Computed values

Calculations on Ni3NCl3 [Pm-3m] with PET-OMat-S (machine-learned potential) yield an average volume per atom of 13.8 Å3/atom. Calculations on PbS2 [I4/mcm] with SCAN yield an average volume per atom of 23.5 Å3/atom. With vdW-DF, we obtain for C49 ZrSi2 an average volume per atom of 17.7 Å3/atom. Measurements on ZrSi2 (Cmcm) find a volume of 16.79 Å³/atom (diffraction). Calculations on Zr2TaC3 [P-3m1] with LDA yield an average volume per atom of 11.8 Å3/atom. Calculations on beta1-Cu3Al [Fm-3m] with AM05 yield an average volume per atom of 12.0 Å3/atom. With rigid-ion Morse (force field), we obtain for tetragonal Mg2TiO4 ((001)-plane biaxial strain: -3%) an average volume per atom of 10.7 Å3/atom. With Stillinger-Weber (force field), we obtain for CdZn3S2Se2 [P3m1] (-1.2% uniaxial strain along [1-100]) an average volume per atom of 22.3 Å3/atom. With PBEsol, we obtain for CoNiGeSi [Pmmm] an average volume per atom of 11.5 Å3/atom. Calculations on CuBr-IV [P4/nmm] ((001)-plane biaxial strain: +0.75%) with PBE+D3(BJ) (remark: doubtful: the cell may not be fully relaxed) yield an average volume per atom of 21.0 Å3/atom. Measurements on unstrained CuBr (F-43m) find a volume of 23.09 Å³/atom (diffraction). With PBE+D3(BJ), we obtain for ordered TaWS2.5Se1.5 [Cm] ((100)-plane biaxial strain: +4.5%) an average volume per atom of 20.6 Å3/atom. Calculations on Ge5Si [P-62m] with LDA yield an average volume per atom of 21.4 Å3/atom. Calculations on Pb2ZrTiO6 [P4mm] (+2.4% biaxial strain in the (001) plane) with PBEsol yield an average volume per atom of 13.6 Å3/atom. Calculations on ordered Ba0.5Sr0.5TiO3 [Imm2] with MACE-MPA-0 (machine-learned potential) yield an average volume per atom of 12.9 Å3/atom. With PBE, we obtain for ordered AlAs0.5Sb0.5 [P3m1] an average volume per atom of 26.7 Å3/atom. Calculations on 2H-SnS2 [P-3m1] with PBE+D3(BJ) yield an average volume per atom of 22.5 Å3/atom. With PBEsol, we obtain for BiYAl2O6 [I-42m] (under 4 GPa pressure) an average volume per atom of 10.1 Å3/atom.